Calculated properties

## 4H-Ag, (10-11) surface plane, 4.2 Å film
SCC-DFTB (tight binding) results
density of states within about 0.2 eV of the Fermi level: 0.415 states/eV per atom

## Ir4SbAs3Te4 in P1
DFT-HSE06 results
density: 11.15 g/cm³
mean distance to the nearest neighbour: 2.551 Å
lattice constant a: 6.229 Å
lattice constant b: 6.230 Å
lattice constant c: 6.240 Å
mean distance from As to its 4 nearest neighbours: 2.541 Å

## NbW3Mo6 in P2_1/m
DFT-PBEsol results
density of states within about 0.4 eV of the Fermi level: 0.532 states/eV per atom
shear modulus (Hill average): 128.1 GPa
Young's modulus (Hill average): 333.7 GPa
Poisson's ratio (Hill average): 0.303
longitudinal speed of sound in a polycrystal: 5.910 km/s
transverse speed of sound in a polycrystal: 3.142 km/s

## YAgS2 in P2/m, Cu-for-Ag substitution, 1 in 8
DFT-PBEsol results
lattice constant a: 6.419 Å
lattice constant b: 3.985 Å
lattice constant c: 6.866 Å
mean distance from the doped site to its 5 nearest neighbours: 2.490 Å
change in volume per atom: -1.573 %

## Tl2PtCl4Br2 in I4/mmm, Bi-for-Pt substitution, 1 in 4
DFT-HSE06 results
remark: doubtful: a missing or small moment may come from starting with too little spin, or none
calculated widest gap near the Fermi level: 1.894 eV
calculated gap between filled and empty levels: 0.000 eV

## Nb2RhCo in P4/mmm
DFT-PBEsol results
lowest optical phonon at the zone centre (negative if imaginary): 118.0 cm⁻¹

## KBaBi in P63/mmc
r2SCAN+SOC results
volume: 41 Å³/atom

## Mg6Ga2N in Fm-3m, (111) surface, 14.9 Å film
MS-PBEl results
density of states within about 0.2 eV of the Fermi level: 0.441 states/eV per atom

## CaZrP in P4/nmm, (001) surface plane, 7.7 Å film
DFT-r2SCAN results
mean distance to the nearest neighbour: 2.883 Å
distance between the film's outermost nuclei: 5.449 Å
shortest distance between two atoms: 2.805 Å

## Y4AlSe2 in Cmcm, (110) surface, 7.6 Å film
WC results
density of states within about 0.2 eV of the Fermi level: 0.799 states/eV per atom

## ordered W0.5Mo0.5SSe in P2/m, two-dimensional crystal, 3 layers
HSE06+D3 results
cleavage energy: 0.4 J/m2

## monoclinic ZrO2 in P21/c, (110) surface, 7.3 Å film
DFT-HSE06 results
calculated smallest direct gap: 5.420 eV
lab value: bulk ZrO2 (monoclinic, P21/c): smallest direct gap 5.3 eV (electron energy loss spectroscopy)

## rocksalt NpS, (001) surface plane, 8.1 Å film
PBEsol+SOC results
surface energy: 1.1 J/m2

## PtAg8 in I4/mmm
DFT (LDA) results
remark: doubtful: it includes the strain energy of another functional's geometry
formation energy: 0.0 eV/atom

## FeB2O4 in C2/c
optPBE-vdW results
remark: not the ground state; doubtful
calculated widest gap near the Fermi level: 0.509 eV

## ZrFeNi2Pd2 in Imm2
EAM (force field) results
volume: 14 Å³/atom

## Zr3C2 in R-3m, (11-20) surface plane, 6.6 Å film
DFT-HSE06 results
calculated band gap: 0.0 eV

## BaCrO4 in I4_1/amd, (110) surface plane, 5.6 Å film
SCAN+rVV10 results
ionization potential: 7.1 eV

## TaTi3Si4 in Cmc2_1
PET-OMAD-S (machine-learned potential) results
volume: 15 Å³/atom

## Ta4AlC3 MAX phase, Pb-for-Al substitution, 25% Pb
WC results
density of states within about 0.4 eV of the Fermi level: 0.324 states/eV per atom

## KRuO3 in R-3m, (10-11) surface, 4.5 Å film
DFT-HSE06 results
density of states within about 0.2 eV of the Fermi level: 0.559 states/eV per atom

## CaAlF6 in Fm-3m, (001) surface plane, 12.1 Å film
r2SCAN+D4 results
density of states within about 0.2 eV of the Fermi level: 1.554 states/eV per atom

## SrPdAu4 in P-6m2, neutral missing Au atom (6-fold site), 36-atom cell, from the pure elements
DFT-HSE06 results
remark: doubtful: it includes the strain energy of another functional's geometry
formation energy: 0.7 eV

## BaTiO3 in C2/m
DFT-HSE06 results
calculated smallest direct gap: 5.492 eV
lab value: BaTiO3 (tetragonal, P4mm): smallest direct gap 3.05 eV (single crystal, 298 K, from k^2 extrapolation, optical absorption edge)

## Y8C4Bi in C2/m, neutral missing Y atom (site 4 of 4), 26-atom cell, from the pure elements
DFT-HSE06 results
remark: doubtful: it includes the strain energy of another functional's geometry
formation energy: 3.0 eV

## Zr4Cu3AuAlGa3 in R3m
DFT-PBEsol results
bulk modulus: 124 GPa

## PdAuBi4 in P2_1/c, (010) surface plane, 13.6 Å film
DFT-HSE06 results
remark: doubtful: it includes the strain energy of another functional's geometry
surface energy: 0.3 J/m2

## Zn2SiO4 phase II, Fe-for-Zn substitution, 1 in 12
r2SCAN+rVV10 results
substitution energy: 1.0 eV

## Hf4C3 in R-3m, (11-20) surface plane, 4.9 Å film
r2SCAN+SOC results
density of states within about 0.2 eV of the Fermi level: 0.562 states/eV per atom

## Sc2S3 in Fddd, Ti substituting for Sc (site 1 of 2), 1 in 16
DFT-r2SCAN results
net spin moment of the cell: 1 μB
largest spin moment on one atom: 0.713 μB

## CuAl2-type Ta2Ni in I4/mcm, Au-for-Ni substitution, 1 in 8
DFT-r2SCAN results
lattice constant a: 6.242 Å
lattice constant c: 4.866 Å
mean distance from the doped site to its 10 nearest neighbours: 2.678 Å
change in volume per atom: 2.220 %

## Ba5Bi2P in P-1, Se-for-P substitution, 1 in 4
r2SCAN+rVV10+SOC results
density of states within about 0.4 eV of the Fermi level: 0.613 states/eV per atom